First-principles data

According to r²SCAN+U, PbNiUO6 in P312 has a cell volume per atom of 12.8 Å^3/atom.
At the r²SCAN+rVV10 level, Ca2GaSbSe5 in Cmc21 shows a cell volume per atom of 24.9 Å^3/atom.
According to r²SCAN, PtHg2 in P4/mmm has a cell volume per atom of 22.3 Å^3/atom. Experiment gives it a volume of 21.33 Å³/atom (diffraction).
According to r²SCAN+rVV10, SnBi in I-4m2 has a cell volume per atom of 30.4 Å^3/atom.